Calculations on the (110) surface plane of Fe₂CoNi [P4/mmm] (8.1 Å thin film) with PBE (remark: doubtful: it includes the strain energy of another functional's geometry) yield a surface energy of 1.8 J/m^2. With PW91, we obtain for a 2D slab of alpha-GeSe [Pnma] (number of layers: 1) an ionisation energy of 4.6 eV. Experimentally, GeSe (orthorhombic (GeS-type, Pnma)) has an ionisation energy of 5.47 eV (photoemission). Calculations on the (001) surface of MgO [Fm-3m] (12.5 Å film) with LDA yield a theoretical minimum direct band gap of 3.799 eV. In the lab, bulk MgO (Fm-3m) shows a band gap of 7.77 eV (reflectance). Calculations on neutral O in an interstitial position (Oᵢ) in HfSn₃C₄ [P4̄3m] (32-atom supercell, referenced to the pure elements) with MACE-MPA-0 (machine-learned potential) yield a formation enthalpy of -2.5 eV. With PBEsol, we obtain for the (100) surface plane of Ni₂MnGa [I4/mmm] (5.6 Å thin film) a workfunction of 4.5 eV. With PBE, we obtain for the (110) surface plane of double perovskite Ba₂YTaO₆ [Fm3̄m] (12.0 Å thin film) a surface energy of 1.2 J/m^2. Calculations on the (10-10) surface of W2Ta [P-3m1] (15.8 Å film) with PBE yield a workfunction of 4.2 eV. With LDA, we obtain for a 2D slab of Y₂GeI₂ [R3̄m] (3 layers thick) an ionisation energy of 4.7 eV.